GaS in R3m by r²SCAN+D3(BJ) => mean atomic volume 21.4 Å³/atom [experimental value: GaS (P63/mmc): volume 21.57 Å³/atom (diffraction)]
Hf4CN3 in Pm-3m by HSE => mean atomic volume 11.8 Å³/atom
Ga3AlN4 in P-43m, +1.6% uniaxial strain along [001] by GFN1-xTB (tight binding) => mean atomic volume 12.8 Å³/atom
ScNiC2 in Amm2 by WC => mean atomic volume 10.4 Å³/atom
BaSrMg4 in F-43m by r²SCAN => mean atomic volume 32.7 Å³/atom
Ag3Ga intermetallic in No. 221 by MS2 => mean atomic volume 16.4 Å³/atom
SrNiF6 in R-3m by HSE => mean atomic volume 12.4 Å³/atom [experimental value: volume 12.02 Å³/atom (diffraction)]
gold indium antimonide Au5InSb in No. 123 by BEEF-vdW => mean atomic volume 21.7 Å³/atom
Sc2O3 in R-3 by r²SCAN => mean atomic volume 12.3 Å³/atom [experimental value: Sc2O3 (Ia-3): volume 11.96 Å³/atom (diffraction)]
lutetium carbide Lu3C2 in No. 164 by r²SCAN+SOC => mean atomic volume 18.9 Å³/atom
CGe2Si4Sn in No. 6, +1% equibiaxial strain in (001) by HSE => mean atomic volume 19.7 Å³/atom
CInNSi in No. 156 by PET-OMat-S (machine-learned potential) => mean atomic volume 12.9 Å³/atom
AlB2-type TaB2 in P6/mmm, +2.4% biaxial strain in the (10-10) plane by HSE => mean atomic volume 9.4 Å³/atom [experimental value: unstrained TaB2 (P6/mmm): volume 8.93 Å³/atom (diffraction)]
Cd3SnTe4 in I-42m by r²SCAN => mean atomic volume 37.9 Å³/atom
ordered Ga0.5Al0.5P0.75As0.25 in No. 160 by mBEEF => mean atomic volume 21.0 Å³/atom
CdIn4P4S in R3m by PBE0 => mean atomic volume 25.6 Å³/atom